First-principles data

OFR2 predicts that orthorhombic Co$_{5}$AlTa$_{2}$ (C222, #21) (uniaxial [100] strain of +2.4%) has a magnetic moment of 0.33 μB per atom.
GGA-PBEsol gives orthorhombic AgY (Cmcm, #63) a cell volume per atom of 23.7 Å³ per atom. Measurements on AgY (Pm-3m) find a volume of 23.52 Å³/atom (diffraction).
r²SCAN gives monoclinic ordered Ba$_{1.5}$Sr$_{0.5}$AuO$_{2}$Br (Cm, #8) a ρ$_{calc}$ of 5.929 g/cc, a mean NN distance of 2.395 Å, a lattice parameter a of 19.98 Å, a b-axis length of 4.264 Å, a c lattice constant of 7.405 Å and a cell angle beta (conventional cell) of 97.18 degrees.
PET-OMAD-S (machine-learned potential) gives orthorhombic In$_{4}$N$_{3}$As (Pmm2, #25) a minimum optical phonon frequency ω$_{min}$ at the Γ point (imaginary modes negative) of 63.92 cm⁻¹.
optB88-vdW gives hexagonal Hf$_{2}$GeN (P6$_{3}$/mmc, #194) a minimum optical phonon frequency ω$_{min}$ at the Γ point (imaginary modes negative) of 64.63 cm⁻¹.
PET-OMat-S (machine-learned potential) predicts that cubic PtCo$_{3}$N (Pm-3m, #221) has an enthalpy of formation of -0.05 eV per atom.
MACE-MPA-0 (machine-learned potential) predicts that tetragonal yttrium orthoniobate (I4$_{1}$/a, #88) (uniaxial [001] strain of -0.75%) has a cell volume per atom of 12.9 Å³ per atom. Measurements on unstrained YNbO4 (C2/c) find a volume of 12.36 Å³/atom (diffraction).
GGA-PBEsol gives cubic GaPd$_{7}$ (Fm-3m, #225) a cell volume per atom of 14.4 Å³ per atom.
r²SCAN predicts that tetragonal aluminum monophosphide (AlP) (P4$_{2}$/mnm, #136) (ε$_{biax}$ = +1.5% in the (100) plane) has a cell volume per atom of 21.8 Å³ per atom.
SG4 predicts that cubic barium silicide (ε$_{biax}$ = -2% in the (111) plane) has an energy difference ΔE with respect to the unstrained lattice of 8.947 meV per atom and a half-trace of the in-plane stress tensor (compression negative) of -2.989 GPa.
GLLB-SC predicts that monoclinic PbCa$_{2}$SrTe$_{3}$Se (Pm, #6) (remark: doubtful) has a hole conductivity effective mass (directional harmonic mean) of 0.702 m_0.
r²SCAN gives tetragonal Ga$_{2}$PdCaGe (I4mm, #107) an enthalpy of formation of -0.64 eV per atom.
AM05 gives Hg4As5P3 (P1) a HgP$_{2}$–HgAs$_{2}$ mixing energy (Pna21 endmembers as reference) of 24.98 meV per atom.
PET-MAD-S 1.6 (machine-learned potential) predicts that hexagonal disodium diselenide (NaSe) (P-62m, #189) has a cell volume per atom of 25.9 Å³ per atom.
RPA@r²SCAN gives SnHfO3 (R3m) (started as R3c) an enthalpy of formation of -2.70 eV per atom.
r²SCAN predicts that Li2TlGaS4 (I-4) has an enthalpy of formation of -1.00 eV per atom.